How well do first-principles methods describe hexagonal Na3Sb (P63/mmc)?

### Lattice constant c
| source | value | notes |
|---|---|---|
| vdW-DF-cx | 9.535 Å | calculated |
| PBE0 | 9.48 Å | calculated |
| vdW-DF3-opt2 | 9.442 Å | calculated |
| r²SCAN | 9.478 Å | calculated |
| r2SCAN+D3 | 9.37 Å | calculated |
| HSE | 9.463 Å | calculated |
| SCAN | 9.437 Å | calculated |
| r2SCAN-L | 9.409 Å | calculated |
| DFT-LDA | 9.261 Å | calculated |
| B3LYP | 9.542 Å | calculated |
| GGA-PBE | 9.54 Å | calculated |
| r2SCANh | 9.473 Å | calculated |
| r2SCAN+rVV10 | 9.436 Å | calculated |
| GGA-PBEsol | 9.444 Å | calculated |
| expt. | 9.5 Å | α, hexagonal |
| expt. | 9.496 Å | Na3As type |
| expt. | 9.515 Å | hexagonal |
| expt. | 9.52 Å | DO18 |

### Formation energy
| source | value | notes |
|---|---|---|
| GGA-PBEsol | -0.429 eV/atom | calculated |
| r2SCAN+D3 | -0.587 eV/atom | calculated |
| GGA-PBE | -0.442 eV/atom | calculated |
| BLYP | -0.537 eV/atom | calculated |
| PET-OMAD-S (machine-learned potential) | -0.432 eV/atom | calculated |
| revPBE+D3 | -0.452 eV/atom | calculated |
| r²SCAN | -0.577 eV/atom | calculated |
| HSE | -0.512 eV/atom | calculated |
| RPBE | -0.438 eV/atom | calculated |
| PBE0 | -0.529 eV/atom | calculated |
| vdW-DF-cx | -0.438 eV/atom | calculated |
| DFT-LDA | -0.464 eV/atom | calculated |
| r2SCANh | -0.593 eV/atom | calculated |
| OFR2 | -0.498 eV/atom | calculated |
| expt. | -197.6 kJ/mol, or -0.512 eV/atom | formation enthalpy |
| expt. | -219.5 kJ/mol, or -0.5687 eV/atom | formation enthalpy, 298 K |

### Volume
| source | value | notes |
|---|---|---|
| revPBE | 31.11 Å³/atom | calculated |
| PBE0 | 29.15 Å³/atom | calculated |
| optB88-vdW | 29.39 Å³/atom | calculated |
| revPBE+D3 | 27.35 Å³/atom | calculated |
| r2SCANh | 29.12 Å³/atom | calculated |
| HSE | 29.15 Å³/atom | calculated |
| r²SCAN | 29.03 Å³/atom | calculated |
| rev-vdW-DF2 | 29.16 Å³/atom | calculated |
| GGA-PBEsol | 28.83 Å³/atom | calculated |
| rSCAN | 29.13 Å³/atom | calculated |
| PBE+D3(BJ) | 27.87 Å³/atom | calculated |
| DFT-LDA | 27.27 Å³/atom | calculated |
| PBE+D3 | 27.84 Å³/atom | calculated |
| WC | 29.33 Å³/atom | calculated |
| expt. | 29.48 Å³/atom | diffraction |